Formula & Space group & System & observed & Theory & Remark & Result \\
\hline
Al$_{11}$RuY & C2/m, #12 & Lu$_\text{Y}$, site fraction 1/4 & - & DFT (r2SCAN) & - & substitution energy 0.4 eV \\
fergusonite NbLaO$_4$ & C2/c, #15 & Cd$_\text{La}$, site fraction 1/4 & NbLaO4 (C2/c): optical gap 4.35 eV (from a fit that allows for excitons, at an unstated temperature, by diffuse reflectance, on a powder) & DD-RSH-CAM & - & calculated widest gap near the Fermi level 4.933 eV; calculated gap between filled and empty levels 0.681 eV; net spin moment of the cell 1 μB; largest spin moment on one atom 0.343 μB \\
ThRaN$_2$ & P6$_3$/mmc, #194 & V$_\text{Ra}$ (q = 0), relative to the pure elements, supercell of 32 atoms & - & hybrid DFT (HSE06) & doubtful: it includes the strain energy of another functional's geometry & formation energy 3.8 eV \\
NbPd14Au & P4/mmm & - & - & mBEEF & - & density of states within about 0.4 eV of the Fermi level 1.038 states/eV per atom \\
CrRbCl$_3$ & C2/c, #15 & V$_\text{Cl}$ (q = 0) (site 3 of 3), relative to the pure elements, supercell of 40 atoms & - & MACE-MPA-0 (machine-learned potential) & not the ground state & formation energy 2.8 eV \\
wurtzite AlAs(11$\bar{2}$0) surface & P6$_3$mc, #186 & 14.0 Å thick film & - & rSCAN & doubtful: it includes the strain energy of another functional's geometry & surface energy 0.8 J/m2 \\
SnNi$_2$La$_2$ & P4/mbm, #127 & - & - & DFT-PBEsol & - & elastic constant C33 108.5 GPa; elastic constant C44 42.54 GPa; Poisson's ratio (Hill average) 0.326; longitudinal speed of sound in a polycrystal 3.903 km/s; transverse speed of sound in a polycrystal 1.983 km/s; elastic Debye temperature 237.9 K \\
BaCu2Al & - & (10-10) film, about 7 Å thick (on the ordered crystal's own axes), with Ag for the outermost Cu & - & HSE12s & - & work function 3.1 eV \\
LaPdGa & P-62m & - & - & DFT (LDA) & - & density of states within about 0.4 eV of the Fermi level 0.629 states/eV per atom \\
Ni$_5$PdFe$_4$Mn$_2$ & P2/m, #10 & V$_\text{Fe}$ (q = 0) (next to 2 Fe, 2 Mn and 8 Ni), simulation box of 24 atoms & - & HSEsol & - & density of states within about 0.4 eV of the Fermi level 0.407 states/eV per atom; spin polarisation near the Fermi level -44.33 %; net spin moment of the cell 44.16 μB; largest spin moment on one atom 3.950 μB \\
SnPd$_7$ & Fm$\bar{3}$m, #225 & Pb$_\text{Sn}$, site fraction 1/4 & - & DFT (r2SCAN) & - & substitution energy 0.9 eV \\
ZnLiRbSe$_2$ & I$\bar{4}$m2, #119 & As$_\text{Se}$, site fraction 1/18 & - & DFT-PBEsol & - & calculated gap between filled and empty levels 0.297 eV \\
HfSeTe & C2/m, #12 & - & - & r²SCAN+D3(BJ) & - & lattice constant a 14.51 Å; lattice constant b 3.870 Å; lattice constant c 6.682 Å \\
AlCu$_3$Ni(11$\bar{2}$0) surface & R3m, #160 & 9.1 Å thick film & - & DFT-PBEsol & - & calculated band gap 0.0 eV \\
AlCu$_4$Zr & F$\bar{4}$3m, #216 & - & - & DFT-PBEsol & - & formation energy -0.2 eV/atom \\
Ir$_7$V & Fm$\bar{3}$m, #225 & Vac$_\text{Ir}$ (q = 0) (next to 12 Ir), simulation box of 32 atoms & - & optB86b-vdW & - & density of states within about 0.4 eV of the Fermi level 0.835 states/eV per atom \\
Ni$_6$PtPdCo$_2$Fe$_6$ & Fmm2, #42 & - & - & GAM & doubtful: it includes the strain energy of another functional's geometry & formation energy -0.1 eV/atom \\
ordered Ba$_{1.5}$Ca$_{0.5}$Mg(110) surface & P4/mmm, #123 & 9.0 Å thick film & - & r²SCAN+SOC & - & work function 2.5 eV \\
Ti$_2$Si$_3$Nb$_2$C$_7$ & Cm, #8 & Mo$_\text{Nb}$ (site 2 of 2), site fraction 1/6 & - & DFT-PBEsol & - & substitution energy 0.8 eV \\
IrTa$_4$(100) surface & I4/m, #87 & 3.6 Å thick film & - & BEEF-vdW & doubtful: it includes the strain energy of another functional's geometry & surface energy 2.7 J/m2 \\
Au$_2$NiMg$_4$(10$\bar{1}$0) surface & R$\bar{3}$m, #166 & 6.4 Å thick film & - & PET-OMat-S (machine-learned potential) & - & surface energy 1.0 J/m2 \\
HgP$_2$ & Pna2$_1$, #33 & - & - & SevenNet-l3i5 (machine-learned potential) & without LO-TO splitting & highest zone-center phonon 419 cm-1 \\
stannite ZnCu$_2$GeSe$_4$ & - & - & ZnCu2GeSe4 (I-4): band gap 1.38 eV (powder, diffuse reflectance) & HSEsol & doubtful & calculated widest gap near the Fermi level 0.750 eV \\
Al$_2$Pd$_5$(001) surface & C2/c, #15 & 3.6 Å thick film & - & DFT-PBEsol & doubtful & density of states within about 0.2 eV of the Fermi level 0.386 states/eV per atom \\
IrZr$_2$P(001) surface & P2$_1$/m, #11 & 14.1 Å thick film & - & BEEF-vdW & - & work function 2.7 eV \\
NiFe$_2$Mn(110) surface & P4mm, #99 & 6.9 Å thick film & - & HISS & - & density of states within about 0.2 eV of the Fermi level 0.244 states/eV per atom; spin polarisation near the Fermi level -17.44 %; largest spin moment on one atom 4.163 μB \\
B$_4$PAs$_2$Sb & Cm, #8 & P$_\text{Sb}$ (q = 0), relative to the pure elements, supercell of 48 atoms & - & r²SCAN+D4 & doubtful: the cell isn't fully relaxed & formation energy -1.7 eV \\
ordered GaP$_{0.875}$As$_{0.125}$ & R3, #146 & As$_\text{Ga}$ (q = 0) (site 3 of 4), simulation box of 32 atoms & - & DFT (r2SCAN) & - & calculated widest gap near the Fermi level 0.539 eV; calculated gap between filled and empty levels 0.539 eV \\
GaTi$_2$(001) surface & Cmcm, #63 & 4.5 Å thick film & - & DFT (LDA) & - & work function 4.5 eV \\
LiO & P42/mnm & - & LiO (P63/mmc): volume 8.37 Å³/atom (diffraction) & DFT-PBEsol & - & volume 10 Å³/atom \\
monoclinic double perovskite NbInSr$_2$O$_6$ & - & - & - & DFT-PBEsol & - & calculated band gap 3.7 eV \\
In2Te3 & R-3c & (10-11) surface, 9.2 Å film & - & BLYP & - & ionization potential 5.1 eV \\